{"compound": "wurtzite BN", "method": "GFN1-xTB (tight binding)", "calculated band gap [eV]": 9.66, "measured": "BN (hexagonal, P63/mmc): band gap = 6.5 eV (approximate)"}
{"compound": "TiCu", "space_group": "No. 187", "system": "7.5 GPa", "method": "PW91+SOC", "density of states within about 0.2 eV of the Fermi level [states/eV per atom]": 0.967, "mean Fermi velocity [10⁵ m/s]": 3.136}
{"compound": "Ti₇IrSi₈", "space_group": "No. 6", "method": "DFT-LDA", "density of states within about 0.4 eV of the Fermi level [states/eV per atom]": 0.517}
{"compound": "pyrite-type CuS₂", "system": "starting from the Pbca phase", "method": "PET-OMat-S (machine-learned potential)", "remark": "doubtful: it includes the strain energy of another functional's geometry", "energy relative to the Pa-3 structure [meV/atom]": 0.08}
{"compound": "WMoTe₄", "system": "two-dimensional structure, +1% uniaxial strain along the shortest lattice vector", "method": "DFT (PBE)", "work function [eV]": 4.46}
{"compound": "HfGeO₄", "space_group": "No. 115", "method": "HSE06 hybrid DFT", "calculated smallest direct gap [eV]": 2.487}
{"compound": "Zr₅Te₄", "space_group": "No. 87", "method": "MACE-MPA-0 (machine-learned potential)", "volume [Å³/atom]": 25.6, "measured": "volume = 24.74 Å³/atom (293 K, diffraction)"}
{"compound": "Ga₃As₂N₅", "space_group": "No. 119", "method": "DFT-LDA", "density of states within about 0.2 eV of the Fermi level [states/eV per atom]": 0.337}
{"compound": "c-ZrO₂", "system": "6 GPa", "method": "rigid-ion Morse (force field)", "remark": "without LO-TO splitting", "highest zone-center phonon [cm-1]": 735, "measured": "ZrO2 (monoclinic, P21/c) at ambient pressure: highest zone-centre phonon = 757 cm⁻¹ (highest Raman-active mode, Raman spectroscopy)"}
{"compound": "Mg5SSe3Te", "space_group": "Imm2", "method": "r2SCAN meta-GGA", "remark": "doubtful", "hole mass (harmonic mean over directions) [m_e]": 0.711}
{"compound": "MgZn", "space_group": "No. 227", "method": "DFT (PBE)", "density of states within about 0.2 eV of the Fermi level [states/eV per atom]": 0.350, "mean Fermi velocity [10⁵ m/s]": 12.21}
{"compound": "CdO", "space_group": "No. 129", "method": "HSE06 hybrid DFT", "calculated band gap [eV]": 0.00, "measured": "CdO (Fm-3m): band gap = 0.8 eV"}
{"compound": "NiCr₂Se₄", "space_group": "No. 227", "system": "uniaxially strained by +1.5% along [001], zero transverse strain", "method": "DFT (PBE)", "remark": "doubtful", "density of states within about 0.4 eV of the Fermi level [states/eV per atom]": 0.559, "spin polarisation near the Fermi level [%]": 57.85, "largest spin moment on one atom [μB]": 2.803, "energy relative to the unstrained cell [meV/atom]": 1.265, "uniaxial stress, positive in tension [GPa]": 1.506}
{"compound": "In₃ScO₆", "space_group": "No. 146", "system": "-1.5% (0001) biaxial strain", "method": "MACE-MPA-0+D3(BJ) (machine-learned potential)", "volume [Å³/atom]": 12.5}
{"compound": "Ca₂H₃PO₆", "space_group": "No. 189", "method": "PBEsol+D3(BJ)-ATM", "calculated band gap [eV]": 1.50}
{"compound": "CdCo₂SnO₆", "space_group": "No. 146", "method": "DFT-LDA", "volume [Å³/atom]": 10.2}
{"compound": "WRu₂Co", "space_group": "No. 123", "method": "DFT (PBE)", "remark": "without LO-TO splitting", "highest zone-center phonon [cm-1]": 207}
{"compound": "KLaHf2O6", "space_group": "Amm2", "system": "at 4 GPa", "method": "PBE0", "calculated band gap [eV]": 5.83}
{"compound": "Pb₂ZrTiO₆", "space_group": "No. 25", "system": "(001) biaxial strain, ε∥ = +1%, ε⊥ = 0", "method": "DFT (PBEsol)", "energy relative to the unstrained cell [meV/atom]": 2.613, "mean in-plane stress, positive in tension [GPa]": 2.994}
{"compound": "gamma-InSe", "method": "DFT-LDA", "remark": "doubtful: it includes the strain energy of another functional's geometry", "energy relative to the P63/mmc structure [meV/atom]": -2.02}
{"compound": "Ga₃AlP₂Sb₂", "space_group": "No. 38", "method": "PBE+D3(BJ)", "calculated band gap [eV]": 0.31}
{"compound": "marcasite-type RuAs₂", "space_group": "No. 58", "system": "+2% (001) biaxial strain", "method": "DFT (PBE)", "remark": "doubtful", "hole mass (harmonic mean over directions) [m_e]": 1.080}
{"compound": "antifluorite Mg₂Sn", "space_group": "No. 225", "method": "PET-OMAD-S (machine-learned potential)", "lowest optical phonon at the zone centre (negative if imaginary) [cm⁻¹]": 185.9}
{"compound": "InGaAs₂", "space_group": "No. 156", "system": "-1.6% (0001) biaxial strain", "method": "DFT (PBEsol)", "calculated band gap [eV]": 0.00, "measured": "Ga0.5In0.5As (alloy, F-43m): band gap = 0.72 eV (polycrystal, 300 K, direct, n = 5e16 to 2.5e18 cm-3, photoconductivity)"}
{"compound": "Si₂CGe", "space_group": "No. 160", "method": "DFT (PBE)", "volume [Å³/atom]": 15.3}
{"compound": "Mo3Ni3Ge2Si", "space_group": "P-6", "method": "DFT (PBE)", "density of states within about 0.2 eV of the Fermi level [states/eV per atom]": 0.837}
{"compound": "RbKCa₂F₆", "space_group": "No. 225", "method": "DFT (PBE)", "electron effective mass [m_e]": 0.54}
{"compound": "ZrTiGe₂Se₈", "space_group": "No. 71", "method": "MACE-MPA-0 (machine-learned potential)", "volume [Å³/atom]": 24.7}
{"compound": "In₇P₅As₂", "space_group": "No. 44", "system": "ordered, space group Imm2, 29% unlike pairs", "method": "PBE+D3", "volume [Å³/atom]": 27.2}
{"compound": "LaSb₅O₁₂", "space_group": "No. 166", "system": "+1.5% (0001) biaxial strain", "method": "DFT (PBEsol)", "volume [Å³/atom]": 14.4, "measured": "unstrained LaSb5O12 (R-3m): volume = 13.96 Å³/atom (293 K, diffraction)"}
{"compound": "HfZrSn₂S₈", "space_group": "No. 6", "system": "-1% (001) biaxial strain", "method": "PBE+D3(BJ)", "calculated smallest direct gap [eV]": 1.162}
{"compound": "NaSr2SiI", "space_group": "P4mm", "system": "+6.75% shear strain between [100] and [001]", "method": "r2SCAN meta-GGA", "energy relative to the unstrained cell [meV/atom]": 1.520, "shear stress [GPa]": 0.165}